Computed values

| crystal | space group | system | measured | functional | remark | result |
|---|---|---|---|---|---|---|
| PrOs2 | Ama2 | - | PrOs2 (Fd-3m): volume = 18.75 Å³/atom (diffraction) | r²SCAN+rVV10 | - | average volume per atom 18.9 Å^3/atom |
| Ba5Bi2O2 | Pnma | (010) slab | - | r²SCAN+rVV10 | may be polar | γ_surf 0.46 J m-2 |
| Pr2IrAg | P21/m | (100) slab | - | RPBE | - | RPBE adsorption energy of H -0.57 eV |
| Hf3MoN6 | Ia-3 | - | - | r²SCAN | - | modulus of rigidity 126 GPa; Young's modulus of elasticity 322 GPa |